| Formula | Symmetry | Case | Theory | Remark | Result | experiment |
|---|---|---|---|---|---|---|
| TlPbI₂Br | Pmmm | external pressure of 1 GPa | r²SCAN | - | distance from Br to its farthest first-shell neighbor 2.838 Å; change in cell volume -5.118 % | - |
| SrCu₃Al₂ | P6/mmm | - | r²SCAN | - | ΔHf -0.21 eV per atom | - |
| MgCd₃Se₄ | P2₁/m | - | HSEsol | - | theoretical Eg (direct) 0.800 eV | - |
| MgAl₂SnO₆ | P3̄m1 | - | r2SCAN+D3(BJ) | - | atomic volume 11.0 Å3/atom | - |
| Co₃PtCu₄ | P2/m | - | EAM (force field) | - | atomic volume 11.7 Å3/atom | - |
| Nb₄W₅ | I4/mmm | uniaxial strain ∥ [110]: +3.6% | r2SCAN+D3(BJ)+SOC | - | density of states within about 0.2 eV of the Fermi energy 0.557 states/eV per atom; elastic strain energy 14.04 meV per atom; uniaxial stress (tension positive) 7.973 GPa | - |
| Co₃Pt₂Al₃ | R3̄m | - | MACE-MPA-0 (machine-learned potential) | without LO-TO splitting | highest phonon wavenumber at q = 0 (without LO–TO splitting) 370 cm⁻¹ | - |
| B2 cobalt aluminide | Pm3̄m | - | LDA+SOC | - | density of states within about 0.2 eV of the Fermi energy 0.477 states/eV per atom; mean Fermi velocity ⟨vF⟩ 2.840 10⁵ m/s | - |
| SiGe4 | R-3m | - | mBJ | doubtful | average electron effective mass 0.10 m_e | - |
| PtNi₄ | I4/mmm | ferromagnetic configuration | HSE06 | doubtful: the cell isn't fully relaxed | net spin moment 0.76 μB per atom | - |
| cubic perovskite LaCuO₃ | - | - | vdW-DF3-opt2 | - | atomic volume 11.4 Å3/atom | LaCuO3 (P4/mmm): volume 11.59 Å³/atom (diffraction) |
| V₆Cr₅Tl | Immm | - | HSE06 | doubtful: it includes the strain energy of another functional's geometry | ΔHf 0.45 eV per atom | - |
| Cs₂HgSe₂ | C2/m | - | HSEsol | - | theoretical Eg (direct) 2.562 eV | Cs2HgSe2 (Pbam): optical gap 3.0 eV (at an unstated temperature, by diffuse reflectance, on a powder) |
| pentavanadium octasulfide (V₅S₈) | C2/m | - | r²SCAN | - | maximum atom-resolved spin moment 1.954 μB | ordered moment 1.5 μB (for V, neutron diffraction) |
| CdMoF6 | R-3 | - | r²SCAN | - | net spin moment 0.25 μB per atom | - |
| Ta₆Ni₇ | R3̄m | - | HSEsol | - | density of states within about 0.4 eV of the Fermi energy 0.701 states/eV per atom | - |